Calculated properties

Crystal	Space group	Case	experiment	Method	Remark	Result
Ru₃Pt	#221	-	-	DFT (LDA)	-	volume 13.5 Å³/atom
PbNb2O6	R3	-	PbNb2O6 (R3m): volume 13.62 Å³/atom (diffraction)	MACE-MPA-0 (machine-learned potential)	-	volume 14.5 Å³/atom
ZrTaSi2	Pmm2	on the lattice of TiTaSi2	-	DFT-PBE	-	density of states within about 0.2 eV of the Fermi level 0.497 states/eV per atom
ZrHf₃O₈	#10	using the ZrTi₃O₈ cell parameters	-	DFT (LDA)	-	calculated band gap 4.11 eV
PbSnI4	R-3m	+1.5% biaxial strain in the (0001) plane	-	rev-vdW-DF2	-	mean electron mass 0.34 m_e
MnOTe	#44	ε_biax = -2% in the (001) plane	-	DFT-PBE	-	density of states within about 0.4 eV of the Fermi level 0.377 states/eV per atom; largest spin moment on one atom 3.127 μB
FePtNi₂	#51	ε_biax = +3% in the (100) plane	-	EAM (force field)	-	volume 12.1 Å³/atom
Li₂SrNb₂O₇	#139	-	volume 11.76 Å³/atom (diffraction)	MACE-MPA-0 (machine-learned potential)	-	volume 12.4 Å³/atom
Fe₅CoNi₄	#12	[010]–[001] shear strain: +6.75%	-	DFT-PBE	-	mean distance to the nearest neighbour 2.450 Å; shortest distance from Co to its first shell of neighbours 2.461 Å; longest distance from Co to its first shell of neighbours 2.635 Å
PdReS₂Se₂	#156	-	-	DFT (r2SCAN)	-	density of states within about 0.2 eV of the Fermi level 0.564 states/eV per atom; spin polarisation near the Fermi level 49.19 %; largest spin moment on one atom 1.152 μB
CuCrO₂	#12	-	CuCrO2 (R-3m): volume 10.91 Å³/atom (diffraction)	DFT-PBEsol	-	volume 10.5 Å³/atom
PbGeSi₄	#44	-	-	DFT-PBEsol	-	volume 23.2 Å³/atom
CrMnSTe	#156	-	-	revPBE	-	net moment 0.23 μB/atom
Fe₄Co₅Pt	#65	-	-	PET-OMat-S (machine-learned potential)	-	energy of formation 0.04 eV/atom
In₃GaSe₃S	#156	uniaxial strain ε = +2.4% along [112̄0]	-	SevenNet-0+D3(BJ) (machine-learned potential)	-	volume 27.7 Å³/atom
ScInN₂	#123	uniaxial strain ε = +2% along [001]	-	SevenNet-0 (machine-learned potential)	without LO-TO splitting	top optical phonon 425 cm-1
β-GeBr₄	-	ε_biax = +3% in the (001) plane	unstrained GeBr4 (P21/c): volume 34.68 Å³/atom (93 K, diffraction)	rev-vdW-DF2	-	volume 35.8 Å³/atom
Ge₇Se₆Te	#12	at a pressure of 3 GPa	-	DFT-PBEsol	-	volume 21.1 Å³/atom
TiCo₂Ni	#123	ε_biax = +0.8% in the (100) plane	-	EAM (force field)	-	volume 12.6 Å³/atom
RuSi₂	#225	-	-	DFT-PBE	without LO-TO splitting	top optical phonon 250 cm-1
Al₃PAsSb	#156	under uniaxial strain of +2% in the [112̄0] direction, other dimensions fixed	-	PET-OMAD-S+D3(BJ) (machine-learned potential)	-	energy relative to the unstrained cell 3.313 meV/atom; uniaxial stress, positive in tension 2.210 GPa
CuCrHfSe₄	#10	uniaxial strain ε = +1% along [001]	-	DFT-PBEsol	-	lattice constant a 6.205 Å; lattice constant b 3.667 Å; lattice constant c 12.03 Å; density 7.397 g/cm³; mean distance to the nearest neighbour 2.535 Å; shortest distance from Cu to its first shell of neighbours 2.479 Å
Sc₂In	#194	ε_biax = +0.5% in the (112̄0) plane	-	MACE-MPA-0 (machine-learned potential)	-	energy relative to the unstrained cell 0.444 meV/atom; mean in-plane stress, positive in tension 0.605 GPa
KInBr₂	#164	-	-	PET-OMAD-S (machine-learned potential)	-	volume 35.0 Å³/atom
TaNbN₂	#187	-	-	DFT (r2SCAN)	-	lowest optical phonon at the zone centre (negative if imaginary) 149.3 cm⁻¹
rock-salt HfN	-	-	-	rev-vdW-DF2	-	density of states within about 0.2 eV of the Fermi level 0.306 states/eV per atom; mean Fermi velocity 10.86 10⁵ m/s
CdCl2-type NiCl₂	-	-	ordered moment 2.11 μB (for Ni)	rev-vdW-DF2	-	hole mass (harmonic mean over directions) 1.251 m_e; largest spin moment on one atom 1.423 μB
ZrNiCu	#189	uniaxial strain ε = -0.75% along [11̄00]	-	DFT-PBE	-	density of states within about 0.2 eV of the Fermi level 0.757 states/eV per atom; energy relative to the unstrained cell 0.242 meV/atom; uniaxial stress, positive in tension -0.693 GPa
ZnO	#225	using the NiO cell parameters	unstrained ZnO (P63mc): Young's modulus 120 GPa (303 K); unstrained ZnO (hexagonal, P63mc): shear modulus 45 GPa (293 K, polycrystal average from single-crystal data); unstrained ZnO (wurtzite, P63mc): Poisson's ratio 0.353 (Voigt average from measured single-crystal stiffnesses)	rigid-ion Morse (force field)	-	shear modulus (Hill average) 107.3 GPa; Young's modulus (Hill average) 267.3 GPa; elastic constant C11 293.6 GPa; elastic constant C12 116.2 GPa; elastic constant C44 121.8 GPa; Poisson's ratio (Hill average) 0.246
Na₂NiO₂	#139	-	-	r²SCAN0	-	net moment 0.40 μB/atom
NbMoSe₂S₂	#156	P3m1 configuration, 10% heteroatomic pairs	-	r²SCAN+D3(BJ)-ATM+SOC	-	density of states within about 0.4 eV of the Fermi level 0.368 states/eV per atom
L21 ScAg₂In	-	-	-	DFT-PBE	-	bulk modulus 84 GPa